Calculated properties

- ordered Al0.8Ga0.2P0.2As0.8 (R3m, rhombohedral): r2SCAN m_e* 0.33 mₑ
- bismuth gallium oxide Bi3GaO (Pm-3m, cubic): r2SCAN D(E) averaged from about 0.2 eV below to about 0.2 eV above E_F 0.846 states/eV per atom
- Cs3RbSe2 (P-4m2): r2SCAN+D3(BJ) calculated minimum direct energy gap 2.194 eV
- Mg2Si (Fm-3m), +1% uniaxial strain along [111]: PBEsol (remark: without LO-TO splitting) ω_max(Γ) 283 cm-1 [observed: unstrained Mg2Si (Fm-3m): highest zone-centre phonon 267 cm⁻¹ (at 300 K)]
- sulphur trioxide (P21/c, monoclinic): r2SCAN+D3(BJ) (remark: without LO-TO splitting) ω_max(Γ) 1527 cm-1
- Be2Ge2PBi3 (C2, monoclinic): r2SCAN crystal density 6.809 g/cc, mean nearest-neighbour distance 2.358 Å, a 13.09 Å, cell parameter along the b axis 5.866 Å, c-axis length 5.825 Å, angle β between the conventional lattice vectors a and c 116.4 deg
- LiZrPtGa (F-43m): r2SCAN m_e* 1.85 mₑ
- CrFe4Pt (F-43m): PBEsol (remark: doubtful) bulk modulus K 200 GPa
- tungsten diboride (Pmmn, orthorhombic): r2SCAN a 2.920 Å, cell parameter along the b axis 4.644 Å, c-axis length 4.214 Å, crystal density 11.94 g/cc, mean nearest-neighbour distance 1.952 Å [observed: WB2 (hexagonal): density 12.75 g/cm³]
- ZrCu4Al intermetallic (F-43m, cubic): PBEsol intrinsic resistivity at 300 K 37 uOhm cm
- CaFeOS (P21): HSE06 (remark: doubtful: differences from other cells or methods may come from unequal k-meshes, smearings or other settings) maximum atom-resolved spin moment 3.325 μ_B
- NaIBr6 (R-3, rhombohedral): PBEsol mean nearest-neighbour distance 2.729 Å, c-axis length 19.07 Å, avg. 1NN shell distance (Br site) 2.687 Å